First-principles data

| Formula | Space group | System | experiment | Functional | Remark | Result |
|---|---|---|---|---|---|---|
| NbPO5 | C2/c | - | - | r2SCAN | - | mean distance from the Nb site to its 6 nearest neighbours 1.974 Å |
| ordered CrSe0.5Te0.5 | Amm2 | (100)-plane biaxial strain: -1.5% | - | MACE-MPA-0 (machine-learned potential) | - | volume 21.0 Å³ per atom |
| Sr2HfSnO6 | I4/m | - | - | HSE06@PBE | - | calculated band gap 5.57 eV |
| Cr2SbTe2 | P63/mmc | - | - | HSE06 | - | largest spin moment on one atom 3.324 μB |
| ordered Sc0.25Ga0.25Al0.5N | Pm | (010)-plane biaxial strain: +1.5% | - | PBEsol | - | lattice constant a 5.216 Å; lattice constant b 3.186 Å; lattice constant c 5.683 Å; density 3.950 g/cm³; mean distance to the nearest neighbour 1.931 Å; shortest distance from Al to its first shell of neighbours 1.894 Å |
| VCoSi | F-43m | - | - | r2SCAN | - | mean electron mass 0.38 electron masses |
| YCrGe3 | P63/mmc | ferromagnetic configuration | - | PBEsol | - | energy of formation -0.41 eV per atom |
| VTe2 | - | sheet, on the lattice of MoTe2 | - | LDA | doubtful | density of states within about 0.2 eV of the Fermi level 0.729 states/eV per atom; spin polarisation near the Fermi level -0.88 % |
| Ba2BiTaO6 | P4/mmm | - | - | WC | - | density of states within about 0.2 eV of the Fermi level 0.094 states/eV per atom |
| FePdNi2 | Pmm2 | - | - | EAM (force field) | without LO-TO splitting | top optical phonon 277 cm⁻¹ |
| As6SSe4Te4 | - | 2D slab | - | PBEsol0 | doubtful | electron affinity 3.96 eV |
| Ir3Ge7-type Mo3Sb7 | - | +1.5% strain along [111], no Poisson relaxation | - | PET-OMAD-S (machine-learned potential) | - | energy relative to the unstrained cell 3.036 meV/atom; uniaxial stress, positive in tension 2.944 GPa |
| rhombohedral KIO3 | R3m | started as R3m | - | SevenNet-0 (machine-learned potential) | doubtful | energy relative to the P1 structure 5.89 meV/atom |
| Ba2CaWO6 | I4/m | (110)-plane biaxial strain: -1.2% | unstrained Ba2CaWO6 (I4/m): optical gap 3.6 eV (at room temperature, from the onset of optical absorption) | HSE06@PBE | - | calculated smallest direct gap 4.775 eV |
| Nb5P6 | P63/mcm | - | - | PET-OMat-S (machine-learned potential) | - | elastic constant C44 76.84 GPa; Poisson's ratio (Hill average) 0.297; longitudinal speed of sound in a polycrystal 5.750 km/s; transverse speed of sound in a polycrystal 3.091 km/s; elastic Debye temperature 398.0 K |
| ordered In0.5Ga0.5P0.5As0.5 | P-4m2 | (110)-plane biaxial strain: -1.2% | - | PET-OMat-S (machine-learned potential) | - | energy relative to the unstrained cell 2.149 meV/atom; mean in-plane stress, positive in tension -1.144 GPa |